Task: estimate the GGA-PBE result for Ge2 O6 Ti1 Zr1 (I4mm) (remark: doubtful: it relaxed to a cell whose proportions differ from the given one's by over 8%).
Answer: cell volume per atom 14.2 Å^3/atom

Q: What does GFN1-xTB (tight binding) give for ordered GaP0.5As0.5 (Pmn21)?
A: The Debye temperature from elastic constants is 316.1 K.

Q: What does r²SCAN give for Pb1 Si7 (Amm2) (remark: without LO-TO splitting)?
A: The highest Γ-point phonon frequency is 493 1/cm.

Q: What does LDA give for Ge5Si3 (R3m) (+1.5% biaxial strain in the (0001) plane)?
A: The elastic strain energy is 5.467 meV per atom and the mean biaxial stress (tension positive) is 2.768 GPa.

Q: What does SevenNet-0 (machine-learned potential) give for Mg2ZnO3 (P-3m1) (+1% uniaxial strain along [0001])?
A: The cell volume per atom is 9.9 Å^3/atom.

Task: estimate the GGA-PBE result for Fe1 Te2 Zr6 (P-62m) (+1.5% biaxial strain in the (0001) plane).
Answer: DOS near E_F (about ±0.2 eV) 0.744 states/eV per atom, elastic strain energy 5.959 meV per atom and mean biaxial stress (tension positive) 3.072 GPa

Task: estimate the r²SCAN result for ordered W0.5Mo0.5Co3 (P-6m2).
Answer: DOS near E_F (about ±0.2 eV) 0.657 states/eV per atom, spin polarisation near the Fermi level 18.07 % and largest local spin magnetic moment μ_spin 0.675 μ_B

Task: estimate the GGA-PBE result for Al6 As3 P2 Sb1 (Cm).
Answer: lowest optical phonon frequency at Γ (imaginary shown as negative) 73.62 1/cm

Q: What does LDA give for delafossite cuprous aluminate (R-3m)?
A: The calculated minimum direct band gap is 2.584 eV.

Q: What does MACE-MPA-0 (machine-learned potential) give for La1 Ru6 Sn4 Y1 (P6/mmm)?
A: The lowest optical phonon frequency at Γ (imaginary shown as negative) is -82.33 1/cm.

Q: What does PET-OMat-S (machine-learned potential) give for Cr1 F12 K4 Pt1 (R-3m)?
A: The cell volume per atom is 16.7 Å^3/atom.

Q: What does GGA-PBE give for Cu2TeSe (P-6m2) (-1% biaxial strain in the (0001) plane) (remark: without LO-TO splitting)?
A: The highest Γ-point phonon frequency is 164 1/cm.

Q: What does PBE+D3(BJ) give for wurtzite aluminum arsenide (+3% biaxial strain in the (0001) plane) (remark: without LO-TO splitting)?
A: The highest Γ-point phonon frequency is 351 1/cm.
Experimentally, unstrained AlAs (zinc blende, F-43m) has a highest zone-centre phonon of 363 cm⁻¹ (Raman).

Q: What does GGA-PBE give for As1 Ga4 P1 Sb2 (Ama2) (remark: doubtful: it includes the strain energy of another functional's geometry)?
A: The formation energy is -0.21 eV per atom.

Q: What does GGA-PBE give for ordered W0.5Mo0.5N (Cm)?
A: The formation energy is -0.32 eV per atom.

Q: What does GGA-PBEsol give for ordered Cd0.5Zn0.5S (P3m1)?
A: The cell length a is 3.937 Å, the lattice constant c is 13.07 Å, the volumetric mass density is 4.578 g/cm^3 and the nearest-neighbor distance averaged over all atoms is 2.390 Å.

Q: What does GGA-PBE give for ordered Sn0.25Ge0.625Si0.125 (P3m1) (+1.12% shear strain between [11-20] and [1-100])?
A: The elastic strain energy is 0.297 meV per atom and the shear stress is 0.375 GPa.

Q: What does GGA-PBEsol give for C5 Cr1 Hf2 Ti2 (R-3m) (-1% biaxial strain in the (0001) plane)?
A: The relative change in the (0001) interplanar spacing is 0.621 %.

Q: What does MACE-MPA-0 (machine-learned potential) give for Co7 Fe1 (Cmm2) (-2% uniaxial strain along [010])?
A: The elastic strain energy is 4.396 meV per atom and the uniaxial stress (tension positive) is -6.442 GPa.

Task: estimate the BKS (force field) result for SiO2 (silicon dioxide) (C2221) (+2% biaxial strain in the (001) plane).
Answer: cell volume per atom 15.5 Å^3/atom
In experiments on unstrained SiO2 (C2221), the volume is 15.08 Å³/atom (diffraction).

Task: estimate the PBE+U result for K1 La1 Mn1 O4 (P4/nmm).
Answer: net magnetic moment μ 0.43 μB/atom

Q: What does revPBE give for Ba2 O9 Sr1 Ti3 (P4mm) (-0.8% biaxial strain in the (001) plane)?
A: The calculated minimum direct band gap is 2.477 eV.

Q: What does PBE+U give for LiSrVO4 (Cmcm)?
A: The cell volume per atom is 14.8 Å^3/atom.

Task: estimate the revPBE result for an isolated sheet of GaSe (gallium(II) selenide).
Answer: calculated electronic band gap 2.25 eV